| Compound | Space group | Case | Theory | Remark | Result | observed |
|---|---|---|---|---|---|---|
| rhombohedral ordered Cd0.5Zn0.5S | No. 160 | (11-20) surface plane, 4.0 Å thick film | WC | - | electron affinity 3.33 eV | - |
| trigonal ordered GaTe0.25Se0.75 | No. 156 | at a (0001) biaxial strain of +2.4% | PBE+D3(BJ) | - | lattice constant a 3.949 Å; lattice constant c 15.64 Å | - |
| orthorhombic Y2GaSn2As | No. 38 | (010) surface plane, 4.4 Å thick film | DFT (PBE) | - | work function 3.31 eV | - |
| orthorhombic Zn2Ni2TiSiO8 | No. 44 | - | r2SCAN+rVV10 | - | energy of formation -2.17 eV/atom | - |
| orthorhombic HfSnS4 | No. 74 | - | optB88-vdW | doubtful: it includes the strain energy of another functional's geometry | energy of formation -1.08 eV/atom | - |
| tetragonal BaSrTa2O6 | No. 123 | neutral tantalum vacancy (V_Ta), supercell size: 30 atoms | DFT (PBEsol) | - | density of states within about 0.4 eV of the Fermi level 0.108 states/eV per atom | - |
| orthorhombic RuIr2NiAl4 | No. 47 | - | DFT (PBE) | - | volume 13.3 Å³/atom | - |
| WMoO6 | P4cc | P substituting for O (next to 1 W), 1 in 24 | r2SCAN meta-GGA | - | substitution energy 5.76 eV | - |
| maldonite (Au2Bi) | - | neutral bismuth vacancy (V_Bi), gold-rich, 24 atoms/cell | PBE+D3 | doubtful: it includes the strain energy of another functional's geometry | defect formation energy 1.35 eV | - |
| monoclinic ordered Ge0.5Si0.5O2 | No. 14 | gallium replacing silicon (Ga_Si), 1 out of 6 | DFT (PBE) | - | lattice constant a 5.216 Å; lattice constant b 4.395 Å; lattice constant c 5.220 Å; mean distance from the doped site to its 6 nearest neighbours 1.960 Å; change in volume per atom 2.517 % | - |
| CsSb2Se4 | P-1 | neutral Se-on-Sb antisite (3-fold site), 28-atom cell, from the pure elements | DFT (PBEsol) | doubtful | defect formation energy 1.34 eV | - |
| orthorhombic ordered Ga0.75Al0.25As | No. 38 | neutral arsenic vacancy (V_As) (next to 2 Al and 2 Ga), supercell size: 32 atoms | DFT (PBEsol) | - | mean outward shift of the defect site's first shell of neighbours -0.282 Å; largest shift of a host atom 0.370 Å | - |
| Zr5Al2C3 | R-3m | neutral C vacancy (site 2 of 2), 30-atom cell, from the pure elements | DFT (PBE) | doubtful: it includes the strain energy of another functional's geometry | defect formation energy 3.04 eV | - |
| CdI2-type hafnium disulphide | - | 2D form, 1-layer slab | SevenNet-0+D3(BJ) (machine-learned potential) | - | cleavage energy 0.42 J/m2 | - |
| In2ICl | - | sheet | rSCAN | doubtful: it includes the strain energy of another functional's geometry | energy of mixing from InI and InCl as such sheets 39.66 meV/atom | - |
| GaGeTe | - | sheet | MS2 | - | electron affinity 4.17 eV | - |
| orthorhombic WGeSi | No. 65 | (100) surface plane, 4.7 Å thick film | DFT (PBE) | - | mean distance to the nearest neighbour 2.610 Å; distance between the film's outermost nuclei 3.449 Å; shortest distance between two atoms 2.528 Å | - |
| beta-iron tetraphosphide | - | (001) surface plane, 8.2 Å thick film | DFT-LDA | doubtful: it includes the strain energy of another functional's geometry | surface energy 1.25 J/m2 | - |
| Zn2SSe | R3m | P substituting for S, 25% P | DFT (PBEsol) | - | theoretical widest gap near the Fermi level 1.320 eV; theoretical gap between filled and empty levels 0.000 eV | - |
| Ti2AlN | P63/mmc | - | DFT (PBEsol) | - | lattice constant a 2.964 Å; lattice constant c 13.54 Å | a = 2.991, c = 13.619 Å (H phase) |
| ZrTiGeSi3 | C2 | - | DFT-LDA | - | shortest distance between two atoms 2.572 Å | - |
| hexagonal SiC (carborundum) | No. 194 | - | DFT-LDA | - | density of states within about 0.2 eV of the Fermi level 0.107 states/eV per atom | - |
| rhombohedral LiAgF2 | No. 166 | (10-10) surface plane, 3.4 Å thick film | revPBE+D3(BJ) | doubtful: it includes the strain energy of another functional's geometry | surface energy 1.14 J/m2 | - |
| scheelite-type silver(I) perrhenate | - | (001) surface plane, 11.3 Å thick film | DFT (PBEsol) | - | theoretical smallest direct gap 1.891 eV | - |
| orthorhombic Hf2SiGeO8 | No. 71 | - | DFT (PBE) | - | density 7.508 g/cm³; mean distance to the nearest neighbour 1.886 Å; lattice constant a 6.052 Å; lattice constant b 6.472 Å; lattice constant c 6.615 Å; mean distance from Ge to its 6 nearest neighbours 1.960 Å | - |
| orthorhombic Ta2O5 (tantalum(V) oxide) | No. 65 | (010) surface plane, 19.5 Å thick film | PBE0@PBE | - | theoretical smallest direct gap 4.502 eV | bulk Ta2O5 (Amm2): band gap 4.0 eV (powder, diffuse reflectance) |
| CuPt-ordered In0.5Ga0.5Sb | - | - | DFT (PBEsol) | doubtful | density of states within about 0.2 eV of the Fermi level 0.022 states/eV per atom | - |
| monoclinic SnPtS2Se2 | No. 6 | 2D form, N = 2 layers | rev-vdW-DF2 | doubtful | electron affinity 4.70 eV | - |
| tetragonal HfZrGe2O8 | No. 82 | - | DFT (PBEsol) | - | volume 10.4 Å³/atom | - |
| trigonal GeSi2C2Sn | No. 156 | - | DFT (PBEsol) | - | energy of formation 0.48 eV/atom | - |
| monoclinic Li2N2S3O3 | No. 5 | - | DFT-LDA | doubtful: the gap is so narrow that the bands may be inverted | hole mass (harmonic mean over directions) 1.551 m_e | - |
| WMoS3Se | Cm | sheet, 1 layer | DFT-LDA | doubtful | electron affinity 4.41 eV | - |